DD-r2SCANH with spin-orbit coupling predicts that SrGa2Br6 (Pnma) has a calculated E<sub>gap</sub> of 5.64 eV.
hybrid DFT (HSE06) predicts that GaPO4 (I-4) has a volume of 15.4 Å^3/atom. Experiment gives GaPO4 (P3121) a volume of 12.60 Å³/atom (173 K, diffraction).
r2SCAN, of the electrons alone predicts that NbO2I (P4mm) has a refractive index of 2.380 and an optical anisotropy Δn of 0.087.
r2SCAN+rVV10 predicts that SnSb<sub>2</sub>Te (R3m) has a theoretical density of 6.41 g/cm³, a decomposition energy (negative if stable) of 18 meV atom⁻¹, an E<sub>coh</sub> of 3.01 eV/atom and an electronic DOS g(E<sub>F</sub>) of 0.04 per eV per atom.
DFT (r2SCAN) gives CaCd<sub>2</sub>P<sub>2</sub> (P-3m1) an average electron effective mass of 0.18 m₀.
DFT (r2SCAN) gives ThAu<sub>2</sub>Ge<sub>2</sub> (I4/mmm) an E<sub>f</sub> of -0.47 eV/atom.
DFT (r2SCAN) predicts that Nb<sub>2</sub>CP MAX phase has a lowest principal value of ρ<sub>e</sub>-ph at 300 K from the r2SCAN functional of 16.44 μΩ-cm.
r2SCAN+rVV10 predicts that BaCrTe2 (Cmcm) has a volume of 34.4 Å^3/atom.
DFT (r2SCAN) predicts that Na<sub>3</sub>BaMgSn (P4/nmm) has a volume of 37.7 Å^3/atom.
DFT (r2SCAN) gives AgRhS<sub>2</sub> (Fd-3m) an optical dielectric constant of 22.03, a frequency of the softest optical mode at the Brillouin-zone center of 40 cm-1 and a highest zone-centre vibrational frequency including the LO shift of 320 cm-1.
a calculation of effective masses (r2SCAN on HSE06+D3's structure, without spin-orbit coupling) predicts that CdSbS2Br (C2/m) has a smallest principal effective mass of holes of 0.72 m₀, a maximum eigenvalue of the hole effective-mass tensor of 4.17 m₀, a splitting between the top two valence bands at the VBM of 0.41 eV, a minimum energy separation to the next conduction band for states near the CBM of 0.33 eV and a minimum energy spacing between the highest and second-highest valence bands near the band edge of 0.10 eV.
DFT (r2SCAN) gives NbWO4 (P21) a calculated smallest valence-to-conduction band separation at the same k-point of 0.35 eV.